DFT results

According to r²SCAN+rVV10, orthorhombic CoPd<sub>5</sub>Ge<sub>3</sub> (space group Amm2) (remark: doubtful: it includes the strain energy of another functional's geometry) has an enthalpy of formation of -0.42 eV/atom.
At the WC level, tetragonal SnInAg<sub>6</sub> (space group P4/mmm) (remark: doubtful) shows a mean density of states in a window of roughly ±0.2 eV centred on E<sub>F</sub> of 0.346 states/eV per atom.
At the DFT-PBE level, orthorhombic FeSe<sub>2</sub> shows a maximum first-shell Se–neighbour separation r<sub>max</sub> of 2.595 Å.
According to DFT-PBE, hexagonal AlP<sub>2</sub> (space group P6/mmm) has a ρλ product along [001] of 8.640 10⁻¹⁶ Ω m².
At the PBE+U level, triclinic CoRe<sub>3</sub>La<sub>5</sub>O<sub>16</sub> (space group P-1) shows a calculated gap between occupied and unoccupied bands at the sampled k-points (may overestimate the band gap, reported as 0 below 0.1 eV) of 0.10 eV.
At the DFT-PBE level, rhombohedral Zn<sub>5</sub>S<sub>3</sub>Se<sub>2</sub> (space group R3m) (3 GPa) shows an effective mass of electrons of 0.16 m₀.
At the DFT-PBE level, tetragonal HfSiO<sub>4</sub> (space group I4<sub>1</sub>/amd) shows an enthalpy of formation of -3.10 eV/atom. In experiments on HfSiO4 (I41/amd), the formation enthalpy is -2050 kJ/mol, or -3.542 eV/atom (powder, 298 K, drop solution calorimetry).
According to revPBE+D3(BJ), rhombohedral Ga<sub>4</sub>InP<sub>2</sub>Sb<sub>3</sub> (space group R3m) (remark: doubtful) has a mean density of states in a window of roughly ±0.2 eV centred on E<sub>F</sub> of 0.029 states/eV per atom.
According to DFT-PBE, hexagonal Os<sub>4</sub>VHf (space group P6<sub>3</sub>/mmc) has a volume per atom of 16.1 Å³/atom.
At the DFT (LDA) level, hexagonal RuCo (space group P6<sub>3</sub>/mmc) (remark: doubtful: it includes the strain energy of another functional's geometry) shows an enthalpy of formation of 0.22 eV/atom.
At the rSCAN level, rhombohedral Ga<sub>2</sub>CO (space group R3m) shows a calculated energy band gap of 0.00 eV.
According to DFT-PBE, orthorhombic Ga<sub>5</sub>AsSb<sub>4</sub> (space group Imm2) has a unit-cell edge length a of 4.336 Å, a b of 21.66 Å, a c-axis length of 6.115 Å, a ρ of 5.266 g/cc and an average nearest-neighbor distance of 2.614 Å.
At the DFT-PBEsol level, tetragonal WVO<sub>4</sub> (space group I-4m2) shows a volume per atom of 10.2 Å³/atom.
At the MACE-MPA-0 (machine-learned potential) level, trigonal WNbHfC<sub>3</sub> (space group P3m1) (remark: without LO-TO splitting) shows a highest optical phonon frequency at Γ of 607 cm⁻¹.
According to PBE+U, tetragonal Mn<sub>3</sub>RuSr<sub>8</sub>O<sub>16</sub> (space group I4/mmm) has a net magnetic moment μ of 0.46 Bohr magnetons per atom.
According to DFT-r2SCAN, orthorhombic VZrP (space group Pnma) (ε<sub>biax</sub> = -1.5% in the (100) plane) has a maximum first-shell V–neighbour separation r<sub>max</sub> of 2.594 Å and a (100) out-of-plane strain of 1.138 %.
According to DFT-r2SCAN, tetragonal BiKGe<sub>2</sub>O<sub>6</sub> (space group I-42m) has an enthalpy of formation of -1.57 eV/atom.
At the HSE06@PBE level, GeSiO4 (space group Cmmm) (-2% uniaxial strain along [001]) shows a calculated smallest direct gap of 5.117 eV.
At the PW91 level, rhombohedral La<sub>2</sub>NP (space group R-3m) (ε<sub>biax</sub> = -1% in the (0001) plane) (remark: doubtful) shows a mean density of states in a window of roughly ±0.2 eV centred on E<sub>F</sub> of 0.142 states/eV per atom.
According to DFT-PBEsol, monoclinic Cd<sub>4</sub>SSe<sub>3</sub> (space group Pm) has a volume per atom of 27.4 Å³/atom.
At the r²SCAN+rVV10 level, Pb3SiS8 (space group R-3m) (+1.6% biaxial strain in the (0001) plane) (remark: doubtful: it includes the strain energy of another functional's geometry) shows an energy relative to the unstrained structure of -0.079 meV atom⁻¹.
At the DFT-PBE level, orthorhombic Ta<sub>2</sub>O<sub>5</sub> (space group Pmmn) (-1.5% axial strain in the [010] direction) shows a directionally averaged hole effective mass (harmonic mean) of 2.367 m₀, an energy relative to the unstrained structure of 2.333 meV atom⁻¹ and an applied uniaxial stress (σ > 0 for tension) of -3.499 GPa.
At the DFT-PBEsol level, monoclinic GaScY<sub>2</sub>N<sub>4</sub> (space group P2/m) (remark: without LO-TO splitting) shows a highest optical phonon frequency at Γ of 616 cm⁻¹.
According to DFT-r2SCAN, Sn2SiGeO8 (space group Immm) has an energy per atom referenced to the Imm2 atomic arrangement of 0.813 meV atom⁻¹.